Q: What does r2SCAN+rVV10 give for La4 Te3 [I4̄3d, no. 220]?
A: The V/N is 32 A^3/atom.

Q: What does HSE06+D3 give for La3AgSnS7 [P63]?
A: The V/N is 23 A^3/atom.

Task: estimate the HSE06+D3 result for Cl2 S1 Sr2 [P3̄m1, no. 164].
Answer: V/N 27 A^3/atom

Task: estimate the r2SCAN meta-GGA result for La2 O2 Te1 [P3̄m1, no. 164].
Answer: V/N 23 A^3/atom
Measurements on La2 O2 Te1 (I4/mmm) find a volume of 22.26 Å³/atom (diffraction).

Q: What does r2SCAN meta-GGA give for Y3IrGa3 [C2/m]?
A: The V/N is 22 A^3/atom.

Q: What does r2SCAN meta-GGA give for Ba3 Gd2 O7 [I4/mmm, no. 139]?
A: The V/N is 18 A^3/atom.

Task: estimate the DFT (PBEsol) result for Ti3OsB4 [Amm2].
Answer: V/N 10 A^3/atom

Q: What does HSE06 hybrid DFT give for Al2 O7 Si2 [C2/m, no. 12]?
A: The V/N is 10 A^3/atom.

Task: estimate the r2SCAN+rVV10 result for ordered Mg₀.₅Hg₀.₂₅Zn₀.₂₅Se [I4̄2m, no. 121].
Answer: V/N 26 A^3/atom

Q: What does r2SCAN meta-GGA give for ω-WB₂?
A: The V/N is 9 A^3/atom.
In experiments on it, the volume is 8.91 Å³/atom (diffraction).

Task: estimate the r2SCAN+rVV10 result for O8 Sr3 V2 [R3̄, no. 148] (non-spin-polarized).
Answer: V/N 14 A^3/atom
Experiment gives O8 Sr3 V2 (R-3m) a volume of 14.10 Å³/atom (diffraction).

Q: What does r2SCAN meta-GGA give for Cu3 Mg2 Zn1 [P6₃/mmc, no. 194]?
A: The V/N is 14 A^3/atom.

Task: estimate the r2SCAN+rVV10 result for Hg1 Pb1 Sr1 [P6₃mc, no. 186].
Answer: V/N 30 A^3/atom

Q: What does r2SCAN+rVV10 give for Al1 C1 Dy1 O1 [R3̄m, no. 166]?
A: The V/N is 13 A^3/atom.

Task: estimate the r2SCAN+rVV10 result for C2 Sc3 [R3̄m, no. 166].
Answer: V/N 17 A^3/atom

Q: What does DFT (PBEsol) give for InSn2Te3 [P-3m1]?
A: The V/N is 30 A^3/atom.